PBE run on Nb3Bi [#223] (remark: doubtful) finished: density of states within about 0.2 eV of the Fermi energy = 0.437 states/eV per atom
PBE run on SnMoSe4, ultrathin sheet, +2.4% in-plane uniaxial strain perpendicular to the shortest lattice vector, other dimensions fixed finished: density of states within about 0.2 eV of the Fermi energy = 0.355 states/eV per atom, in-plane uniaxial stress (+ tensile, − compressive) = 1.336 N/m
PBEsol run on PdNi3GeSi3 [#6], ε_biax = -2.25% in the (100) plane finished: density of states within about 0.2 eV of the Fermi energy = 0.273 states/eV per atom, E(ε) − E(0) = 10.40 meV/atom, half-trace of the in-plane stress tensor (compression negative) = -5.048 GPa
LDA run on Hf3Nb2N5 [#166], external pressure of 12 GPa finished: density of states within about 0.2 eV of the Fermi energy = 0.312 states/eV per atom
LDA run on SrMnSn2 [I4/mmm] (remark: not the ground state) finished: density of states within about 0.2 eV of the Fermi energy = 0.767 states/eV per atom, spin polarization near E_F = -12.44 %, largest single-site spin moment (m_max) = 2.643 μB
AM05 run on B2 NiAl [#221] finished: density of states within about 0.2 eV of the Fermi energy = 0.410 states/eV per atom, G_VRH = 83.10 GPa, polycrystalline Young's modulus (Hill) = 215.4 GPa, elastic stiffness coefficient c11 = 230.0 GPa, elastic stiffness coefficient c12 = 149.2 GPa, elastic stiffness coefficient c44 = 134.1 GPa [experiment: shear modulus = 76 GPa, Young's modulus = 193 GPa (polycrystal, 295 K), C11 = 211.5 GPa (single crystal), C12 = 143 GPa (B2, single crystal, 298 K), C44 = 116.8 GPa (single crystal)]
PBEsol run on Co3Fe2 [C2/m] finished: density of states within about 0.2 eV of the Fermi energy = 1.023 states/eV per atom, spin polarization near E_F = -41.67 %, largest single-site spin moment (m_max) = 2.445 μB
PBE+D3(BJ) run on Sn2S2SeTe [#156], ε_biax = -2% in the (0001) plane finished: density of states within about 0.2 eV of the Fermi energy = 0.262 states/eV per atom, E(ε) − E(0) = 7.420 meV/atom, half-trace of the in-plane stress tensor (compression negative) = -2.431 GPa
r2SCAN+D3(BJ) run on fcc La [Fm-3m] finished: density of states within about 0.2 eV of the Fermi energy = 1.740 states/eV per atom, average Fermi velocity = 4.465 10⁵ m/s, free-carrier plasma energy averaged over all directions = 5.727 eV, direction-averaged ρλ = 7.659 10⁻¹⁶ Ω m²
PBE run on Mo3Co2Ni [Cmmm], on the lattice of Fe3Co2Ni finished: density of states within about 0.2 eV of the Fermi energy = 1.077 states/eV per atom
LAK run on Mo3Sn [#223], lattice fixed to that of Nb3Sn finished: density of states within about 0.2 eV of the Fermi energy = 0.665 states/eV per atom
r2SCAN run on CoFe [#166] finished: density of states within about 0.2 eV of the Fermi energy = 0.782 states/eV per atom, average Fermi velocity = 3.479 10⁵ m/s, spin polarization near E_F = -67.36 %, largest single-site spin moment (m_max) = 2.843 μB [experiment: CoFe (ordered CsCl type, Pm-3m): ordered moment = 3.05 μB (for Fe, approximate)]
LAK run on Ba2SnPbO6 [P4/mmm] (remark: doubtful) finished: density of states within about 0.2 eV of the Fermi energy = 0.014 states/eV per atom
PW91 run on TiNiGe2Si2 [#22] finished: density of states within about 0.2 eV of the Fermi energy = 0.609 states/eV per atom
PBEsol run on VSnSe4, ultrathin sheet (remark: doubtful) finished: density of states within about 0.2 eV of the Fermi energy = 0.465 states/eV per atom, spin polarization near E_F = 45.98 %, largest single-site spin moment (m_max) = 0.822 μB
PBEsol run on MnFeB2 [#11] finished: density of states within about 0.2 eV of the Fermi energy = 0.519 states/eV per atom, spin polarization near E_F = -52.93 %, largest single-site spin moment (m_max) = 1.679 μB
PBE run on Ge2InGaSe5 [#156] (remark: doubtful) finished: density of states within about 0.2 eV of the Fermi energy = 0.096 states/eV per atom
revTPSS run on PbGeCTe [#160] (remark: doubtful) finished: density of states within about 0.2 eV of the Fermi energy = 0.112 states/eV per atom
LDA run on TaVS5 [#6], external pressure of 2.5 GPa finished: density of states within about 0.2 eV of the Fermi energy = 0.457 states/eV per atom
LDA (VWN) run on τ-MnAl [P4/mmm] finished: density of states within about 0.2 eV of the Fermi energy = 0.582 states/eV per atom, average Fermi velocity = 4.425 10⁵ m/s, spin polarization near E_F = -38.14 %, largest single-site spin moment (m_max) = 2.237 μB [experiment: MnAl (τ, P4/mmm): ordered moment = 1.94 μB (for Mn)]
LDA run on GeBiSbTe4 [R3m], +1.6% uniaxial strain along [1-100] (remark: doubtful) finished: density of states within about 0.2 eV of the Fermi energy = 0.246 states/eV per atom
r2SCAN run on TiMoS2Se2 [#187] finished: density of states within about 0.2 eV of the Fermi energy = 0.307 states/eV per atom
PBE run on Li2SrGa2 [I4/mmm], +3% biaxial strain in the (001) plane finished: density of states within about 0.2 eV of the Fermi energy = 0.319 states/eV per atom, E(ε) − E(0) = 6.780 meV/atom, half-trace of the in-plane stress tensor (compression negative) = 1.544 GPa
PBEsol run on TaMoIr3Co3 [#38], ε_biax = +0.75% in the (010) plane finished: density of states within about 0.2 eV of the Fermi energy = 0.735 states/eV per atom, E(ε) − E(0) = 2.763 meV/atom, half-trace of the in-plane stress tensor (compression negative) = 4.620 GPa
PBEsol run on HfNbO4 [#115], -4.5% [100] uniaxial strain, lateral dimensions fixed finished: density of states within about 0.2 eV of the Fermi energy = 0.687 states/eV per atom, uniaxial stress (tension positive) = -18.97 GPa
PW91 run on Ru3Co2Al5 [#10], +1.5% [100] uniaxial strain, lateral dimensions fixed finished: density of states within about 0.2 eV of the Fermi energy = 0.629 states/eV per atom
PBEsol run on NaLaAl2Ge2 [#25] finished: density of states within about 0.2 eV of the Fermi energy = 0.350 states/eV per atom
PBEsol run on TiIr4Al [#216], lattice fixed to that of TiCo4Al finished: density of states within about 0.2 eV of the Fermi energy = 0.554 states/eV per atom
LDA run on TaMoN [#129] finished: density of states within about 0.2 eV of the Fermi energy = 0.268 states/eV per atom
PBE run on Mo2FeB2 [P4/mbm], -1% uniaxial strain along [100] finished: density of states within about 0.2 eV of the Fermi energy = 0.530 states/eV per atom, spin polarization near E_F = -29.92 %, largest single-site spin moment (m_max) = 1.643 μB
r2SCAN run on TiN, lattice fixed to that of HfN finished: density of states within about 0.2 eV of the Fermi energy = 0.549 states/eV per atom, average Fermi velocity = 5.762 10⁵ m/s
PBE run on TiSe2, ultrathin sheet finished: density of states within about 0.2 eV of the Fermi energy = 0.272 states/eV per atom